DFT results

When the (101) surface of SrNi4Ga2 [I4/mcm] (7.9 Å film) is calculated with DFT-PBEsol, the work function is 3.53 eV.
When TiC [#194] is calculated with PET-OMat-S (machine-learned potential), the volume per atom is 10.8 Å³ per atom. As measured, TiC (Fm-3m) has a volume of 10.13 Å³/atom (diffraction).
We ran DFT (LDA) on substitutional Mn on the Al site (site 2 of 2) in D022 VAl₃ (substitution level 1/27) (remark: doubtful: it includes the strain energy of another functional's geometry) and found that its energy of substitution is 1.23 eV.
When a neutral Ge vacancy (site 6 of 11) in Sn3Ge11Si2 [P3m1] (48-atom cell) is calculated with HISS (remark: doubtful: the moment doesn't fit the electron count, so bands are partly filled on this k-mesh), the calculated ε(lowest unoccupied) − ε(highest occupied) is 0.000 eV, the net spin magnetisation per cell is 1.501 μB and the maximum local spin moment is 0.123 μB.
When the YScPd₄Sn₂(11-20) surface [#166] (slab thickness = 11.6 Å) is calculated with DFT (LDA) (remark: doubtful: it includes the strain energy of another functional's geometry), the surface energy σ is 1.46 J m-2.
We ran DFT (r2SCAN) on Zn substituting for In in La6In2NO [Fm-3m] (1 in 8) and found that its a is 10.21 angstrom, its mean dopant-site bond length (CN = 12) is 3.589 angstrom and its relative change in mean atomic volume is -0.384 %.
When a neutral O interstitial in ScNbCo4 [F-43m] (24-atom cell) is calculated with hybrid DFT (HSE06), the electronic DOS in a window of about ±0.4 eV centered on the Fermi energy is 0.712 states/eV per atom.
We ran hybrid DFT (HSE06) on Ir2P3N [P21] and found that its calculated bandgap energy is 1.10 eV.
We ran DFT (r2SCAN) on substitutional P on the S site (6-fold site) in AgBi₂S₃F [#11] (substitution level 1/12) and found that its calculated largest E_g near the Fermi energy is 0.639 eV and its calculated ε(lowest unoccupied) − ε(highest occupied) is 0.000 eV.
We ran DFT-PBEsol on bcc Cr and found that its electronic DOS in a window of about ±0.4 eV centered on the Fermi energy is 0.768 states/eV per atom.
We ran DFT (LDA) on Zn₄SSePoTe [#82] and found that its volume per atom is 24.8 Å³ per atom.
We ran DFT-PBEsol on CaZn [R-3m] and found that its E_f is -0.18 eV atom⁻¹.
We ran hybrid DFT (HSE06) on the Ca₂HfPbO₆(010) surface [#14] (slab thickness = 5.8 Å) and found that its calculated bandgap energy is 3.22 eV.
We ran MVS on Ti₄VCrN₆ [#12] and found that its electronic DOS in a window of about ±0.4 eV centered on the Fermi energy is 0.481 states/eV per atom, its spin polarization near E_F is 20.11 % and its maximum local spin moment is 2.657 μB.
We ran PET-OMat-S (machine-learned potential) on Ta₃W₂Mo [#156] and found that its E_f is -0.08 eV atom⁻¹.
When Hf₃Zn₂ [#123] is calculated with HISS, the calculated bandgap energy is 0.00 eV.
We ran SevenNet-l3i5 (machine-learned potential) on Ca₅MgS₆ [#12] and found that its B_0 is 58 GPa.
We ran r2SCAN-L on Cu₁₄ZnIn [#123] and found that its electronic DOS in a window of about ±0.4 eV centered on the Fermi energy is 0.295 states/eV per atom.
When SrRuAlO₆ [#149] is calculated with DFT-PBEsol (remark: without LO-TO splitting), the ω_max(Γ) is 731 1/cm.
We ran DFT-PBEsol on CoPt₂Ni [#139] and found that its B_0 is 253 GPa.
We ran DFT (r2SCAN) on Bi substituting for Sb in In3GaAs2Sb2 [Pmm2] (1 in 8) and found that its energy of substitution is 0.45 eV.
We ran SOGGA11 on substitutional Sc on the Ge site in GeS₂ [#137] (substitution level 1/8) (remark: doubtful: it includes the strain energy of another functional's geometry) and found that its energy of substitution is -2.93 eV.
We ran hybrid DFT (HSE06) on AgZn2AlO4 [Fmm2] and found that its volume per atom is 12.3 Å³ per atom.
When the Ba₅Mg(110) surface [#12] (slab thickness = 8.3 Å) is calculated with mBEEF (remark: doubtful: it includes the strain energy of another functional's geometry), the surface energy σ is 0.37 J m-2.